Computed values

## Ta2GeSi3 (Cm)
HSE06 results
calculated bandgap energy: 0.0 eV
expt.: TaGe0.5Si1.5 (alloy): band gap 0 eV (metallic, no gap)

## LaIrAl5 (P4/mmm)
r2SCAN+SOC results
heat of formation: -0.6 eV per atom

## Ta5V (Cmmm), +1.5% biaxial strain in the (010) plane
PBEsol results
electronic DOS in a window of about ±0.2 eV centered on the Fermi energy: 1.475 states/eV per atom
strain energy: 5.985 meV/atom
mean in-plane stress (negative in compression): 3.552 GPa

## 15R-carborundum, at 5 GPa
PBEsol results
average volume per atom: 10 Å³ per atom
expt.: SiC (P3m1) at ambient pressure: volume 10.35 Å³/atom (diffraction)

## BeZn2S3 (Imm2)
r2SCAN results
lowest zone-centre optic mode frequency (negative when imaginary): 94.48 cm⁻¹
lattice thermal conductivity at 300 K, averaged over x, y and z: 20.54 W m⁻¹ K⁻¹
lattice thermal conductivity (κxx + κyy + κzz)/3 at 300 K with one isotope per element: 21.86 W m⁻¹ K⁻¹

## TiSe (Pnma)
HSE06 results
electronic DOS in a window of about ±0.4 eV centered on the Fermi energy: 0.370 states/eV per atom

## TaNbW2 (Fm-3m)
PBEsol results
average volume per atom: 17 Å³ per atom

## BaSrCu (I4mm)
HISS results
average volume per atom: 40 Å³ per atom

## InSnTe3 (P-31m)
r2SCAN+D3(BJ) results
heat of formation: -0.3 eV per atom

## ordered FeSi0.25Ge0.75 (Im-3m)
vdW-DF2 results
calculated bandgap energy: 0.0 eV

## TiTaCu2 (P2/m)
PBEsol results
electronic DOS in a window of about ±0.2 eV centered on the Fermi energy: 0.754 states/eV per atom
average vF: 3.979 10⁵ m/s
shear modulus (VRH average): 35.52 GPa
VRH Young's modulus: 98.82 GPa
Poisson's ratio (Hill): 0.391
longitudinal sound speed in the polycrystalline material: 4.394 km s⁻¹

## titanium sesquisulfide (C2/m), at the lattice parameters of Sc2S3
PBEsol results
electronic DOS in a window of about ±0.2 eV centered on the Fermi energy: 0.840 states/eV per atom
spin polarisation of the electronic states near the Fermi level: 0.69 %
largest on-site spin moment: 0.094 μ_B

## ScHfZnCd (P4mm)
WC results
electronic DOS in a window of about ±0.2 eV centered on the Fermi energy: 0.844 states/eV per atom
average vF: 2.404 10⁵ m/s

## ordered CaSe0.75Te0.25 (I4/mmm)
PET-MAD-S 1.6 (machine-learned potential) results
lowest zone-centre optic mode frequency (negative when imaginary): 71.77 cm⁻¹

## CdP2O6 (P-31m)
r2SCAN+D4 results
calculated minimum direct band gap: 5.548 eV

## CoBiS (Pmn21)
PET-OMat-S (machine-learned potential) results
heat of formation: -0.2 eV per atom

## Ti4Mo4C3N (I4mm)
vdW-DF-cx results
electronic DOS in a window of about ±0.4 eV centered on the Fermi energy: 0.377 states/eV per atom

## strontium hexafluorogermanate (Fm-3m), (111)-plane biaxial strain: +2.4%
rev-vdW-DF2 results
calculated minimum direct band gap: 5.752 eV

## chalcopyrite magnesium silicon arsenide, shear strain of +3.6% between the [001] and [100] directions
PBEsol results
remark: doubtful
static dielectric constant κ: 13

## SrCuIn3 (I4mm)
PBEsol results
heat of formation: -0.3 eV per atom

## KInCl3 (R3)
r2SCAN results
average volume per atom: 32 Å³ per atom

## ordered Mg0.5Zn0.5S (P-4m2)
DSH results
calculated bandgap energy: 4.5 eV

## Ir2PdGe3 (P4/mmm)
PET-OMat-S (machine-learned potential) results
heat of formation: -0.1 eV per atom

## ordered BaSe0.5Te0.5 (P4/mmm)
r2SCAN results
mass density: 4.926 g/cm3
⟨dNN⟩: 3.435 Å
a-axis lattice constant: 4.858 Å
cell parameter along the c axis: 6.873 Å
avg. NN distance at the Ba site (6 neighbors): 3.436 Å

## InGa3Sb2As2 (R3m)
PBEsol results
remark: without LO-TO splitting
highest phonon wavenumber at q = 0 (without LO–TO splitting): 251 cm⁻¹

## RbVSe2 (I-4m2)
SevenNet-0 (machine-learned potential) results
bulk modulus: 22 GPa

## Pd2CuSn (I4/mmm), -4.5% biaxial strain in the (010) plane
PBEsol results
electronic DOS in a window of about ±0.2 eV centered on the Fermi energy: 0.325 states/eV per atom
average vF: 9.354 10⁵ m/s
strain energy: 27.69 meV/atom
mean in-plane stress (negative in compression): -6.377 GPa

## Ba2P (Fm-3m)
PET-OMAD-S (machine-learned potential) results
longitudinal sound speed in the polycrystalline material: 3.493 km s⁻¹
shear sound speed (polycrystalline): 1.869 km s⁻¹
Debye temperature derived from elastic moduli: 187.8 K

## Mg8Cu2AlZn (P422)
PET-OMat-S (machine-learned potential) results
bulk modulus: 50 GPa

## Cd2Mg3S3Se2 (R3m)
PBEsol results
average volume per atom: 25 Å³ per atom

## ZnSn2 (Fm-3m)
mBEEF results
calculated bandgap energy: 0.0 eV

## cadmium(II) selenide (C2/m)
PBEsol results
mass density: 7.137 g/cm3
⟨dNN⟩: 2.809 Å
Cd–neighbour distance averaged over the 6 closest atoms: 2.813 Å
expt.: CdSe (hexagonal, P63mc): density 5.655 g/cm³ (single crystal, 298 K)